Calculated properties

Task: estimate the MACE-MPA-0 (machine-learned potential) result for GaAl2N3 [Immm] (-0.75% biaxial strain in the (010) plane).
Answer: volume 8.8 Å³ per atom

Task: estimate the LDA result for MgZnTe$_2$ [P$\bar{4}$m2, no. 115] (-1.2% uniaxial strain along [001]).
Answer: volume 29.5 Å³ per atom

Task: estimate the r2SCAN result for Hf$_2$Sn [Cmmm, no. 65] (-1% biaxial strain in the (100) plane).
Answer: volume 21.3 Å³ per atom

Task: estimate the r2SCAN result for AgAlTe2 [Pmn21].
Answer: volume 31.1 Å³ per atom
Experimentally, AgAlTe2 (I-42d) has a volume of 29.31 Å³/atom (diffraction).

Q: What does PBEsol+D3(BJ) give for SiC [Cmmm]?
A: The volume is 14.3 Å³ per atom.
As measured, SiC (R3m) has a volume of 10.33 Å³/atom (diffraction).

Q: What does PBEsol give for Zr$_2$CO [Pmma, no. 51]?
A: The volume is 12.2 Å³ per atom.

Task: estimate the r²SCAN+D4 result for zinc-blende BeSe [F-43m] (at 10 GPa).
Answer: volume 15.4 Å³ per atom

Q: What does rVV10 give for SiAs [R$\bar{3}$m, no. 166]?
A: The volume is 23.6 Å³ per atom.

Task: estimate the vdW-DF3-opt1 result for LaRu2Si2N [I4/mmm].
Answer: volume 16.0 Å³ per atom

Q: What does PBEsol give for TiPtCu4 [F-43m]?
A: The volume is 12.5 Å³ per atom.

Q: What does r²SCAN-L give for CaGa$_2$SiN$_4$ [I$\bar{4}$2m, no. 121] (at 12 GPa)?
A: The volume is 10.8 Å³ per atom.

Task: estimate the PET-OMAD-S (machine-learned potential) result for Pb$_2$SnSiAs$_4$ [I$\bar{4}$, no. 82].
Answer: volume 27.3 Å³ per atom

Task: estimate the MACE-MPA-0+D3(BJ) (machine-learned potential) result for LiCl$_3$ [R$\bar{3}$m, no. 166].
Answer: volume 22.7 Å³ per atom

Task: estimate the rVV10 result for TaVMoS6 [P3m1].
Answer: volume 18.7 Å³ per atom

Q: What does r²SCAN+D3(BJ)-ATM+SOC give for Rb2BaThSe4 [P2/m]?
A: The volume is 35.3 Å³ per atom.

Task: estimate the HSE06 result for CrB-type WB (+1% uniaxial strain along [001]).
Answer: volume 10.3 Å³ per atom
In the lab, unstrained WB (I41/amd) shows a volume of 10.27 Å³/atom (diffraction).

Q: What does rev-vdW-DF2 give for ScSiTe3 [P-31m]?
A: The volume is 30.2 Å³ per atom.

Q: What does MACE-MPA-0 (machine-learned potential) give for Sr$_2$TaNO$_3$ [Cmcm, no. 63] (-3.6% biaxial strain in the (010) plane)?
A: The volume is 14.5 Å³ per atom.

Task: estimate the PBEsol result for GaAl3As2Sb2 [P-4m2].
Answer: volume 25.8 Å³ per atom

Task: estimate the LDA result for NiRh$_2$Al$_3$ [P$\bar{3}$m1, no. 164].
Answer: volume 12.5 Å³ per atom

Task: estimate the HSE06 result for CsCl-type FeSi (+2% biaxial strain in the (111) plane).
Answer: volume 10.2 Å³ per atom

Task: estimate the PET-OMat-S (machine-learned potential) result for D022 NbAl3 [I4/mmm].
Answer: volume 16.0 Å³ per atom

Task: estimate the HISS result for Ba3SrGa4Si4 [P-6m2] (-1.5% uniaxial strain along [0001]).
Answer: volume 25.6 Å³ per atom

Q: What does LDA give for ZrTe$_2$ [R$\bar{3}$m, no. 166] (+0.5% biaxial strain in the (0001) plane)?
A: The volume is 30.0 Å³ per atom.

Q: What does PBEsol give for Na2LaScSeS3 [Pm] (+2% biaxial strain in the (010) plane)?
A: The volume is 23.7 Å³ per atom.

Q: What does r²SCAN+D3(BJ)+SOC give for Sr2Bi2O7 [Imma] (-2.4% uniaxial strain along [001])?
A: The volume is 14.8 Å³ per atom.

Task: estimate the PBEsol result for CaSn2Se3 [Immm].
Answer: volume 26.3 Å³ per atom

Task: estimate the r²SCAN+D3(BJ) result for LaIBr$_2$ [Cmc2$_1$, no. 36].
Answer: volume 34.7 Å³ per atom

Task: estimate the HSE06 result for K2PtS2 [Immm].
Answer: volume 24.4 Å³ per atom
When it is measured, the volume is 23.82 Å³/atom (diffraction).

Q: What does HSE06 give for V$_4$GaGe [P4/mmm, no. 123] (-2% biaxial strain in the (001) plane)?
A: The volume is 13.1 Å³ per atom.

Q: What does optB88-vdW give for Sr$_4$As$_2$HBr [R$\bar{3}$m, no. 166]?
A: The volume is 30.4 Å³ per atom.

Q: What does PET-OMAD-S (machine-learned potential) give for In$_2$Ga$_2$PAs$_3$ [P3m1, no. 156] (+1.2% uniaxial strain along [0001])?
A: The volume is 24.9 Å³ per atom.